Computed values

Task: estimate the AM05+SOC result for ordered NaIn0.5Ga0.5Se2 (I-4).
Answer: calculated E_g 1.61 eV

Task: estimate the PET-OMat-S (machine-learned potential) result for delta-AuSn (P6_3/mmc) (-1.2% equibiaxial strain in (0001)).
Answer: wavenumber of the lowest-lying optical phonon at the Brillouin zone centre (negative if imaginary) 47.77 cm^-1

Task: estimate the GGA-PBEsol result for BaAgGe3 (I4mm).
Answer: atomic volume 22.2 Å^3/atom

Q: What does GGA-PBEsol give for delafossite CuAlO2 (R-3m)?
A: The G_VRH is 82.47 GPa, the Young's modulus (Voigt–Reuss–Hill average) is 215.0 GPa, the c11 is 301.7 GPa, the c12 is 77.08 GPa, the c13 is 94.56 GPa and the c33 is 581.0 GPa.

Task: estimate the OFR2 result for Hf2CrIn (P4/mmm) (+0.8% axial strain in the [100] direction).
Answer: atomic volume 18.6 Å^3/atom

Task: estimate the r²SCAN result for MoCo (P4/mmm) (+2% biaxial strain parallel to (001), zero out-of-plane strain).
Answer: density of states within about 0.2 eV of the Fermi energy 0.610 states/eV per atom, average band velocity magnitude at E_F 5.484 10⁵ m/s, energy difference ΔE with respect to the unstrained lattice 19.53 meV per atom and mean in-plane stress σ_∥ (positive = tensile) 11.72 GPa

Task: estimate the DFT-LDA result for CdGaAsSe (R3m).
Answer: atomic volume 24.5 Å^3/atom

Q: What does MACE-MPA-0 (machine-learned potential) give for ordered TiTa0.5Nb0.5N2 (I4/mmm)?
A: The ΔH_f is -1.37 eV per atom.

Task: estimate the r²SCAN result for Hg4Cd3Se2Te5 (R3m).
Answer: atomic volume 33.6 Å^3/atom

As measured, InSe (R3m) at ambient pressure has a band gap of 1.35 eV (at an unstated temperature, from exciton peaks in transmission).
Task: estimate the GW (G0W0@PBEsol) result for 3R-indium monoselenide (at 3 GPa).
Answer: calculated E_g 1.11 eV

Task: estimate the GGA-PBEsol result for Hf2Mo (Cmcm) (+1% uniaxial strain along [010]).
Answer: density of states within about 0.2 eV of the Fermi energy 1.188 states/eV per atom, energy difference ΔE with respect to the unstrained lattice 0.826 meV per atom and uniaxial stress (+ tensile, − compressive) 1.217 GPa

Q: What does r2SCAN+D3(BJ)-ATM give for TlGaSSe (P6_3mc)?
A: The average electron effective mass is 0.11 mₑ.

Task: estimate the HSEsol+SOC result for BaLaPd2P2 (P-3m1) (at 6 GPa).
Answer: density of states within about 0.2 eV of the Fermi energy 0.205 states/eV per atom

Task: estimate the MACE-MPA-0+D3(BJ) (machine-learned potential) result for ordered Zn0.5Cd0.5HOCl (P3m1).
Answer: c44 8.63 GPa, Hill-averaged Poisson ratio 0.338, longitudinal wave speed c_L in a polycrystal 3.786 km/s, isotropic aggregate V_S 1.873 km/s and Debye temperature from elastic constants 261.3 K

Q: What does HISS give for MnPt5 (Cmmm) (+1% biaxial strain in the (010) plane) (remark: doubtful)?
A: The energy difference ΔE with respect to the unstrained lattice is 2.902 meV per atom and the mean in-plane stress σ_∥ (positive = tensile) is 2.811 GPa.

Task: estimate the GGA-PBEsol result for SrTiN2 (R-3m).
Answer: atomic volume 12.5 Å^3/atom